Calculated properties

CsRb2OsO4 (space group I-4m2) by HSE06 hybrid DFT → calculated energy band gap 1.76 eV
Pa2PuO7 (space group R-3m) by HSE06 hybrid DFT → calculated energy band gap 2.91 eV
NiPd2 (space group I4/mmm) by HSE06 hybrid DFT → calculated energy band gap 0.00 eV
V3Mn2Ru (space group P4/mmm) by r2SCAN meta-GGA → calculated energy band gap 0.00 eV
SrCa2V2O8 (space group R-3m) by HSE06 hybrid DFT → calculated energy band gap 5.07 eV
La2SnTe (space group R-3m) by HSE06 hybrid DFT → calculated energy band gap 0.00 eV
Fe9Se8 (space group P4mm) by HSE06 hybrid DFT → calculated energy band gap 1.04 eV
La2AcGaN4 (space group Cmcm) by r2SCAN meta-GGA → calculated energy band gap 0.66 eV
PdPt2Au8 (space group C2/m) by r2SCAN meta-GGA → calculated energy band gap 0.00 eV
lead pyrophosphate (space group P-1) by r2SCAN meta-GGA → calculated energy band gap 4.30 eV
In3AlTe4 (space group Pmn2_1) by HSE06 hybrid DFT → calculated energy band gap 0.00 eV
BaFe2(PO4)2 (space group P1) by HSE06 hybrid DFT → calculated energy band gap 3.66 eV; vs experimental value: BaFe2(PO4)2 (R-3): optical gap 1.5 eV (optical spectroscopy)
BaZn2As2 (space group P-3m1) by HSE06 hybrid DFT → calculated energy band gap 0.95 eV; vs experimental value: BaZn2As2 (tetragonal ThCr2Si2-type (beta), I4/mmm): band gap 0.23 eV (ceramic, four-probe dc conductivity)
Am4S7 (space group P-42m) by HSE06 hybrid DFT → calculated energy band gap 0.00 eV
rock salt lead polonide by HSE06 hybrid DFT → calculated energy band gap 0.65 eV
Rb3CeTh2Se6 (space group C2/m) by r2SCAN+rVV10 → calculated energy band gap 0.00 eV